We ran MACE-MPA-0 (machine-learned potential) on La₇Ni₃ [P6₃mc, no. 186] (-1% biaxial strain in the (10-10) plane) and found that its energy relative to the unstrained cell is 0.917 meV/atom and its mean in-plane stress, positive in tension is -0.519 GPa.
We ran PBEsol on TiSi₃O₈ [P2/m, no. 10] and found that its volume is 9 Å³/atom.
We ran PBEsol on matlockite-type samarium oxychloride (+1.6% biaxial strain in the (110) plane) and found that its lattice constant a is 3.929 Å, its lattice constant c is 6.815 Å, its density is 6.372 g/cm³, its mean distance to the nearest neighbour is 2.542 Å, its shortest distance from Sm to its first shell of neighbours is 2.289 Å and its longest distance from Sm to its first shell of neighbours is 2.289 Å. Measurements on unstrained SmOCl (P4/nmm) find a = 3.982, c = 6.721 Å (powder X-ray diffraction).
We ran MACE-MPA-0 (machine-learned potential) on Ag2NiSn [F-43m] and found that its volume is 17 Å³/atom.
We ran vdW-DF on a 2D form of CoBi₂Te₄ and found that its density of states within about 0.2 eV of the Fermi level is 0.393 states/eV per atom, its spin polarisation near the Fermi level is 83.04 % and its largest spin moment on one atom is 0.813 μB.
We ran SCAN on Fe2IrNi [P2/m] (remark: not the ground state) and found that its calculated band gap is 0.0 eV.
When ordered Cs₀.₅Rb₀.₅H [P4/mmm, no. 123] is calculated with PBEsol, the lowest optical phonon at the zone centre (negative if imaginary) is 29.46 cm⁻¹, the mean electronic relative permittivity is 3.719, the long-wavelength refractive index (mean over directions) is 1.928 and the birefringence (extraordinary less ordinary index) is -0.010.
We ran PW91 on Mg2Pb [Fm-3m] and found that its density of states within about 0.2 eV of the Fermi level is 0.091 states/eV per atom.
We ran r2SCAN on copper gallium oxide (CuGaO₂) [P3m1, no. 156] and found that its magnetic moment is 0.0 μB/atom.
When HfSnS₄ [Cmmm, no. 65] (-2.4% biaxial strain in the (001) plane, other dimensions held) is calculated with r2SCAN, the density of states within about 0.2 eV of the Fermi level is 0.036 states/eV per atom, the energy relative to the unstrained cell is 16.18 meV/atom and the mean in-plane stress, positive in tension is -4.939 GPa.
We ran optB88-vdW+U on manganese telluride (MnTe) [Cmc2₁, no. 36] and found that its largest spin moment on one atom is 4.490 μB. In the lab, MnTe (NiAs type, P63/mmc) shows an ordered moment of 5 μB (for Mn).
When HfZr₂NbN₄ [R3m, no. 160] (+0.75% uniaxial strain along [0001]) is calculated with r2SCAN, the volume is 12 Å³/atom.
When ordered Mg₀.₅Zn₀.₅O [P3m1, no. 156] (+1.5% biaxial strain in the (0001) plane, other dimensions held) is calculated with PBEsol, the calculated band gap is 1.6 eV. In the lab, Mg0.5Zn0.5O (alloy, P63mc) shows a band gap of 4.5 eV (film).
We ran PBE on β′-AgZn [Pm-3m, no. 221] and found that its volume is 16 Å³/atom. In experiments on it, the volume is 15.72 Å³/atom (diffraction).
We ran HSE06 on rock salt silver iodide and found that its calculated smallest direct gap is 3.697 eV. As measured, AgI (wurtzite, P63mc) has a band gap of 2.8 eV (300 K).
When Ga₂S₂Se [P-3m1, no. 164] is calculated with PBE+SOC, the density of states within about 0.2 eV of the Fermi level is 0.361 states/eV per atom.
We ran r2SCAN+D3(BJ) on zinc blende ZnS [F-43m, no. 216] and found that its volume is 19 Å³/atom. As measured, it has a volume of 19.09 Å³/atom (diffraction).
When RuWO₅ [Amm2, no. 38] (+0.75% biaxial strain in the (010) plane) is calculated with r2SCAN, the lattice constant a is 3.768 Å, the lattice constant b is 3.899 Å, the lattice constant c is 12.45 Å, the density is 6.623 g/cm³, the mean distance to the nearest neighbour is 1.887 Å and the shortest distance from Ru to its first shell of neighbours is 1.884 Å.
When ordered InSe₀.₆₂₅S₀.₃₇₅ [P3m1, no. 156] is calculated with PBE+D3(BJ), the lattice constant a is 3.967 Å, the lattice constant c is 32.67 Å, the density is 5.257 g/cm³, the mean distance to the nearest neighbour is 2.608 Å, the shortest distance from Se to its first shell of neighbours is 2.641 Å and the longest distance from Se to its first shell of neighbours is 2.643 Å.
When K₂Sb₂HfS₆ [P-3, no. 147] is calculated with PBEsol, the lattice constant a is 6.762 Å, the lattice constant c is 7.316 Å, the density is 3.969 g/cm³ and the mean distance to the nearest neighbour is 2.671 Å.
We ran HSE06@PBE on In₂GaAlO₆ [Cm, no. 8] (-2.4% biaxial strain in the (100) plane) and found that its calculated smallest direct gap is 3.484 eV.
When GeWO₅ [Amm2, no. 38] is calculated with PBEsol, the volume is 12 Å³/atom.
We ran r2SCAN+D4 on a sheet of GaSb (remark: doubtful) and found that its work function is 5.2 eV.
When hcp niobium [P6₃/mmc, no. 194] is calculated with PBE, the volume is 19 Å³/atom. Experiment gives Nb (Im-3m) a volume of 18.07 Å³/atom (diffraction).